Calculated properties

lead titanium tin oxide Pb2TiSnO6 (P4/mmm), under an applied pressure of 2.5 GPa by r2SCAN → computed E_g^dir 2.203 eV
PbZn2SSe2 (P-3m1) by PBE → density of electronic states g(E) within roughly 0.2 eV on either side of the Fermi level 0.061 states/eV per atom, G_VRH 24.72 GPa, Young's modulus (Voigt–Reuss–Hill average) 65.70 GPa, elastic tensor component C11 91.30 GPa, elastic tensor component C12 51.75 GPa, elastic tensor component C13 44.36 GPa
calcium lead tin oxide CaPb2Sn3O9 (P4mm) by PBEsol → E_f -1.72 eV/atom
ordered Ge0.8Si0.2 (I-4m2) by PET-MAD-S 1.6 (machine-learned potential) → mean atomic volume 22.3 A^3/atom
Mg3ZnO4 (Pm-3m) by PBEsol (remark: without LO-TO splitting) → top zone-centre optical mode 517 cm⁻¹
ordered PbZr0.5Ti0.5O3 (Amm2) by PBEsol → E_f -2.48 eV/atom
Hf2PtNiSn2 (R3m), +1.5% biaxial strain in the (0001) plane by GW (G₀W₀@PBE) → computed E_g^dir 1.403 eV
K2HgTiTe4 (I-42m), -4.5% biaxial strain in the (001) plane by PBE → strain energy 17.00 meV per atom, mean in-plane normal stress in the tension-positive convention -1.823 GPa
Ru3Pt (Pmm2) by r2SCAN+rVV10 → mean atomic volume 13.9 A^3/atom
scandium gallium aluminum selenide ScGa2AlSe6 (Cm), under an applied pressure of 3 GPa by PET-OMAD-S (machine-learned potential) → mean atomic volume 21.9 A^3/atom
zirconium titanium molybdenum nitride ZrTi2MoN4 (R3m) by PET-MAD-S 1.6 (machine-learned potential) → lowest zone-center optical phonon frequency (negative if imaginary) 79.93 cm⁻¹
ordered LiCl0.75Br0.25 (C2/m), ε_biax = -1.5% in the (001) plane by MACE-MPA-0 (machine-learned potential) → strain energy 1.706 meV per atom, mean in-plane normal stress in the tension-positive convention -1.020 GPa
cadmium beryllium selenide CdBe5Se6 (P3m1) by PBEsol → E_f -0.69 eV/atom
chromium iron cobalt silicide CrFeCo6Si8 (R3) by SevenNet-l3i5 (machine-learned potential) (remark: without LO-TO splitting) → top zone-centre optical mode 436 cm⁻¹
ordered Sr0.5Ca0.5RuO3 (Amm2), uniaxial [001] strain of +1.6% by MACE-MPA-0 (machine-learned potential) → mean atomic volume 12.1 A^3/atom
hexagonal close-packed Pd by r2SCAN → mean atomic volume 15.0 A^3/atom; vs experiment: Pd (Fm-3m): volume 14.71 Å³/atom (diffraction)